[r2SCAN meta-GGA] ThMn2Al3 (P6/mmm): maximum atomic magnetic moment μ_max = 3.43 Bohr magnetons, saturation magnetisation μ_0M_s = 0.72 T, spin polarization ratio at the Fermi energy (absolute value) = 47 %, FM stabilisation energy against the most favourable competing order = 69 meV per magnetic atom
[r2SCAN meta-GGA] MgNb2Si (P42/n): net magnetization = 0.00 μ_B/atom
[r2SCAN meta-GGA] Sr5P2O2 (#31): V/N = 26.3 Å3/atom
[r2SCAN+rVV10] AlNa4NH4 (#36): formation energy = -0.54 eV/atom
[r2SCAN+U] HfMnLaO5 (#7): ρ = 7.20 g/cm^3, energy relative to competing phases = 67 meV atom⁻¹
[HSE06 hybrid DFT] B3P3N8 (Cc), no spin: V/N = 8.2 Å3/atom
[r2SCAN+rVV10] Bi3Sn2Cu (#147): V/N = 30.9 Å3/atom
[r2SCAN+rVV10] PdLaSb3 (#57): V/N = 26.0 Å3/atom [measured: volume 25.63 Å³/atom (298 K, diffraction)]
[r2SCAN meta-GGA] MnNb3C (#8): computed band gap = 0.00 eV
[r2SCAN meta-GGA] Ta7Zr2Sc2C9 (#2): formation energy = -0.80 eV/atom
[r2SCAN meta-GGA] MnGeO4 (#84): ρ = 5.73 g/cm^3, energy relative to competing phases = 2 meV atom⁻¹, cohesive energy of the solid = 4.99 eV/atom
[r2SCAN+rVV10] In3Sn2As3 (R3m): V/N = 29.9 Å3/atom
[r2SCAN+rVV10] SnNiLa2S6 (#2): maximum atomic magnetic moment μ_max = 1.41 Bohr magnetons, saturation magnetisation μ_0M_s = 0.00 T, FM stabilisation energy against the most favourable competing order = -12 meV per magnetic atom
[r2SCAN meta-GGA] Ta9N8 (#187): ρ = 14.92 g/cm^3, energy relative to competing phases = 182 meV atom⁻¹, cohesive energy of the solid = 7.59 eV/atom, electronic density of states at the Fermi level N(E_F) = 0.38 per eV per atom
[r2SCAN meta-GGA] Ba2SmMgN3 (P-6m2): ρ = 5.88 g/cm^3, energy relative to competing phases = 245 meV atom⁻¹
[r2SCAN meta-GGA] Cu2SrBa3Se4 (#2): V/N = 30.5 Å3/atom